Calculated properties

formula; space group; functional; volume per atom [Å^3/atom]; measured
Bi1 Ir1 Sb1; P21/c, #14; DFT (r2SCAN); 23.7; -
Ga3 Mg2 Pt4; Cmce, #64; DFT (r2SCAN); 16.5; -
La1 Ni1 Sn1; P-62m, #189; DFT (r2SCAN); 22.1; -
B19 TiAu; Pmma; DFT (r2SCAN); 16.9; TiAu (Pm-3m): volume = 17.23 Å³/atom (diffraction)
Cd1 Np1 O6 Sr2; P21/c, #14; DFT (r2SCAN); 14.8; -
Ga5 Mg1 Zn1; P4/mmm, #123; DFT (r2SCAN); 18.0; -
Cl3 H6 N2 Sc1; P-1, #2; r2SCAN+rVV10; 13.2; volume = 13.80 Å³/atom (diffraction)
O2 Pb1 Sr1; P21/m, #11; r2SCAN+rVV10; 19.2; -
Ba4NiZn3; Pmm2; DFT (r2SCAN); 35.5; -
Ag2NiCr2Se6; C2/m; DFT (r2SCAN); 20.5; -
Cs4 Er1 La3 S8; R-3m, #166; r2SCAN+rVV10; 31.2; -
Co9 Nb1 V2; P4/mmm, #123; DFT (r2SCAN); 11.2; -
La3Pd3Ga8; Immm; DFT (r2SCAN); 19.6; -
ZnAl2Te2Se2; C2; r2SCAN+rVV10; 27.2; -
Ba1 Zn5; Cmcm, #63; DFT (r2SCAN); 19.6; -
F12 Hg3 Rb4; R-3m, #166; DFT (r2SCAN); 17.6; -
PdSbTe; P3m1; DFT (r2SCAN); 24.6; PdSbTe (P213): volume = 23.27 Å³/atom (diffraction)
Ba2 Mo1 Nd1 O6; C2/m, #12; r2SCAN+U; 15.7; Ba2 Mo1 Nd1 O6 (P-1): volume = 15.36 Å³/atom (diffraction)
Rb3Bi(PO4)2; P-3m1; DFT (r2SCAN); 16.9; -
As4 Ce1 Np1 Sr2; P2/m, #10; r2SCAN+rVV10; 28.1; -
Bi4 Pd3 Pt1 Sr2; P-4m2, #115; r2SCAN+rVV10; 25.2; -
Al4 Ge2 Rh1 Y2; I4/mmm, #139; DFT (r2SCAN); 19.1; -
Au1 Nb8; I4/mmm, #139; DFT (r2SCAN); 17.9; -
Ba2RuN3; Cmce; DFT (r2SCAN); 18.9; -
C10H6OS2; P212121, #19; r2SCAN+rVV10; 11.6; -
Ba4 Ca1 Po5; R-3m, #166; r2SCAN+rVV10; 43.3; -
Au1 Ba1 In1; P-6m2, #187; DFT (r2SCAN); 31.2; -
Co2 Sn1 Zn1; Fm-3m, #225; DFT (r2SCAN); 13.2; -
Ti2Nb3Sn2; C2/m; DFT (r2SCAN); 18.6; -
Mg1 S14 Sn2 Y6; P3, #143; DFT (r2SCAN); 22.1; -
C2 Mn1 Y1; P63/mmc, #194; DFT (r2SCAN); 12.4; -
Sr6NiZn; Amm2; DFT (r2SCAN); 45.0; -